Computed values

According to r²SCAN, the (001) facet of Ca<sub>4</sub>Co<sub>3</sub>C<sub>5</sub> in No. 2 has a VBM depth below vacuum of 2.24 eV.

At the r²SCAN level, the (10-14) facet of O3-NaScO<sub>2</sub> shows a VBM depth below vacuum of 5.00 eV.

At the r²SCAN level, the (112) surface of ZnSiP2 in P-4m2 shows a VBM depth below vacuum of 5.53 eV.

At the r²SCAN level, the (101) facet of AgCd<sub>2</sub>AlSe<sub>4</sub> in No. 121 shows a VBM depth below vacuum of 5.78 eV.

According to r²SCAN, the (100) facet of YF<sub>3</sub> in No. 221 has a VBM depth below vacuum of 9.42 eV.

At the r2SCAN+rVV10 level, the (0001) facet of CaSnO<sub>3</sub> in No. 148 shows a VBM depth below vacuum of 4.40 eV. In the lab, CaSnO3 (Pnma) shows an ionisation energy of 8.207 eV (film, 17 nm, in situ UPS).

According to r²SCAN, the (010) surface of In(SeO3)(OH) in P-1 has a VBM depth below vacuum of 7.11 eV.

According to r²SCAN, the (010) surface of BaSnO2 in P21/c has a VBM depth below vacuum of 3.57 eV.

At the r2SCAN+rVV10 level, the (130) facet of BaCaZnP<sub>2</sub> in No. 36 shows a VBM depth below vacuum of 3.05 eV.

According to r²SCAN, the (110) facet of MgO in No. 216 has a VBM depth below vacuum of 5.75 eV. Measurements on MgO (Fm-3m) find an ionisation energy of 6.7 eV (MIES).

According to r2SCAN+rVV10, the (0001) facet of PbGeO<sub>3</sub> in No. 148 has a VBM depth below vacuum of 5.18 eV.

At the r²SCAN level, the (001) facet of CuAl<sub>3</sub>As<sub>2</sub>Se<sub>2</sub> in No. 115 shows a VBM depth below vacuum of 6.01 eV.